Simulation summary

- tetragonal LiH₂N, at 2 GPa: HSE06@PBE computed Eg^dir 5.301 eV
- anhydrite (CaSO₄), biaxially strained by -0.8% in the (001) plane: HSE06@PBE computed Eg^dir 8.717 eV
- YIn₂AlO₆ (R3), lattice fixed to that of ScIn₂AlO₆: LDA computed Eg^dir 3.006 eV
- HfSSe (P3m1): HSE06 computed Eg^dir 2.388 eV
- PbSe, sheet: HSE06 computed Eg^dir 1.673 eV
- HfO₂ (P4₂/nmc): PBE0@PBE computed Eg^dir 7.333 eV [measured: HfO2 (monoclinic, P21/c): smallest direct gap 5.61 eV (powder, 300 K, diffuse reflectance)]
- ordered Hf₀.₂₅Zr₀.₅Ti₀.₂₅S₂ (I4̄2m): PBEsol+U computed Eg^dir 0.733 eV
- AuSe₂NbO₇ (Cmcm), lattice fixed to that of AgSe₂NbO₇: HSE06 computed Eg^dir 1.882 eV
- willemite-II Si₃N₄, biaxially strained by -1% in the (111) plane: HSE06@PBE computed Eg^dir 5.667 eV [measured: unstrained Si3N4 (c (cubic), Fd-3m): band gap 4.8 eV]
- ordered In₀.₂₅Ga₀.₇₅P₀.₅As₀.₅ (Pmm2), biaxially strained by -0.5% in the (001) plane: PBE+D3(BJ) computed Eg^dir 0.708 eV
- Ge3Si7 (Cm): WC computed Eg^dir 0.787 eV
- ordered Ga₀.₅Al₀.₅P₀.₅Sb₀.₅ (R3m): B3LYP computed Eg^dir 1.380 eV
- CdSn₅S₆ (Pm), +1.5% (010) biaxial strain, out-of-plane dimension fixed: rVV10 computed Eg^dir 0.848 eV
- Ba2CdHgS4 (Pmn21): PBEsol computed Eg^dir 1.384 eV
- ordered SnS₀.₂Se₀.₂Te₀.₆ (I4mm): PBEsol (remark: doubtful: the gap is so narrow that the bands may be crossed or inverted) computed Eg^dir 0.163 eV
- ordered Zr₀.₅Hf₀.₅Se₂ (P4̄m2), at 0.5 GPa: PBEsol computed Eg^dir 0.247 eV
- ordered W₀.₇₅Mo₀.₂₅O₃ (P4/mmm), ε_[001] = -3%, uniaxial: PBEsol computed Eg^dir 0.180 eV
- YLuO3 (P3m1), -1% biaxial strain in the (11-20) plane: PBE computed Eg^dir 4.319 eV
- CdHgSe2 (P3m1): HSE06 computed Eg^dir 0.581 eV
- Ga₂Al₂SiO₈ (Cm), biaxially strained by -0.75% in the (001) plane: HSE06@PBE computed Eg^dir 5.456 eV
- brookite TiO₂, biaxially strained by +1% in the (001) plane: RPBE computed Eg^dir 2.349 eV [measured: unstrained TiO2 (brookite, Pbca): band gap 3.1 eV]
- 21R-SiC (R3m), ε_[0001] = +1%, uniaxial: GFN1-xTB (tight binding) computed Eg^dir 2.963 eV [measured: unstrained SiC (cubic, F-43m): smallest direct gap 6.0 eV (300 K)]
- Mg3ZnS2Se2 (I4/mmm), +2.25% uniaxial strain along [100]: HSE06@PBE computed Eg^dir 1.934 eV
- Al4As3PO16 (I-4): PBE computed Eg^dir 4.348 eV